Calculated properties

When NaSbClF5 (No. 1) is calculated with r²SCAN+rVV10, the separation ΔE between the top valence band and the next lower band at the hole band edge is 0.21 eV, the smallest splitting between the lowest and next conduction bands near the conduction band minimum is 4.26 eV and the minimum splitting between the top two valence bands near the VBM is 0.06 eV.

When {Ca10Y2}[Hf8](Al10Si2)O48:Ce is calculated with ΔSCF with PBEsol, the emitted photon energy is 2.734 eV.

We ran r²SCAN+rVV10 on PbI2 (P4/nmm) and found that its atomic volume is 38 Å³/atom. Experiment gives PbI2 (R-3m) a volume of 41.84 Å³/atom (diffraction).

We ran r2SCAN on ZrPrN2 (No. 166) and found that its crystal density is 7.50 g/cm3, its energy relative to competing phases is -8 meV per atom and its electronic DOS g(EF) is 0.25 per eV per atom.

When Zn-doped GaSb (10^19.3 cm⁻³) grown at 500 °C with an anion share of 0.55 is calculated with r²SCAN (remark: an upper limit), the log10 of the compensating charge density in cm⁻³ is 12.

When SrO2 (No. 139) (compare: structure) is calculated with PBE, the Eg (PBE) is 2.99 eV.

When 1T'''-MoS2 is calculated with HSE06, the calculated band gap is 1.0 eV.

We ran r²SCAN+rVV10 on BeKPS4 (No. 82) and found that its calculated band gap is 3.1 eV.